When VTi2Si3C6 [P3m1] (at 8 GPa) is calculated with DFT (r2SCAN), the calculated E_gap is 0.00 eV.
When RbKMoCl₄Br₂ [C2, #5] (ε = +2.4% along [001], all other strain components zero) is calculated with DFT (PBEsol), the calculated E_gap is 0.00 eV.
When molybdenum disulphide [P6̄m2, #187] is calculated with DD-RSH-CAM, the calculated E_gap is 1.68 eV.
We ran DFT (r2SCAN) on ZrPdSb [Pnma, #62] and found that its calculated E_gap is 0.00 eV.
We ran SCAN+rVV10 on Nb5Ru [P4/mmm] (+2% biaxial strain in the (001) plane) and found that its calculated E_gap is 0.00 eV.
When NaInCr₂O₈ [C2/m, #12] is calculated with B3PW91, the calculated E_gap is 4.11 eV.
We ran DFT (PBEsol) on Co₂Ag₃Al₂ [C2/m, #12] (-0.8% biaxial strain parallel to (001)) and found that its calculated E_gap is 0.00 eV.
We ran DD-RSH-CAM on Rb₂SCl₄Br₂ [I4/mmm, #139] and found that its calculated E_gap is 3.51 eV.
We ran B1WC on wurtz-stannite Cu₂HgSiS₄ and found that its calculated E_gap is 1.60 eV.
When Ag₂Zn₂AlGaSe₆ [P1, #1] is calculated with DD-RSH-CAM+SOC, the calculated E_gap is 1.71 eV.
When BaSrAgBi [F4̄3m, #216] is calculated with hybrid DFT (HSE06), the calculated E_gap is 0.25 eV.
We ran hybrid DFT (HSE06) on Y2SO6 [I-42m] and found that its calculated E_gap is 7.08 eV.
When Cu₂GeP₂ [I4̄2d, #122] is calculated with DFT (r2SCAN), the calculated E_gap is 0.00 eV.
We ran hybrid DFT (HSE06) on CrTa₄ZrB₆ [P2/m, #10] and found that its calculated E_gap is 0.00 eV.
We ran rVV10 on AuCuO₂ [R3̄m, #166] and found that its calculated E_gap is 0.00 eV.
When ScHfIrCo [F-43m] (+2% biaxial strain in the (110) plane) is calculated with DFT (LDA), the calculated E_gap is 0.00 eV.
When Mn₃Ge [I4/mmm, #139] is calculated with hybrid DFT (HSE06), the calculated E_gap is 0.00 eV. As measured, Mn3Ge (phase not stated) has a band gap of 0 eV (a metal, no gap).
When C₁₇H₂₂B₁₀ [P1̄, #2] (P = 6 GPa) is calculated with SCAN+rVV10, the calculated E_gap is 1.71 eV.
When chalcopyrite copper indium telluride (-1% biaxial strain parallel to (001)) is calculated with r²SCAN0, the calculated E_gap is 1.84 eV. Experimentally, unstrained CuInTe2 (I-42d) has a band gap of 1.06 eV.
When 1T-vanadium disulfide (-1% biaxial strain parallel to (101̄0)) is calculated with r²SCAN+D3(BJ), the calculated E_gap is 0.00 eV.
We ran rev-vdW-DF2 on α-bismuth(III) selenide (-1.5% [11̄00] uniaxial strain) and found that its calculated E_gap is 0.19 eV. As measured, unstrained Bi2Se3 (R-3m) has a band gap of 0.3 eV (298 K).
We ran LAK on TiAg₃ [P4/nmm, #129] and found that its calculated E_gap is 0.00 eV.
We ran MS-PBEl on BaNbS₃ [Pm3̄m, #221] (+1% biaxial strain parallel to (001)) and found that its calculated E_gap is 0.00 eV.
We ran DFT (r2SCAN) on Nb₂CoAl₃ [Cmmm, #65] and found that its calculated E_gap is 0.00 eV.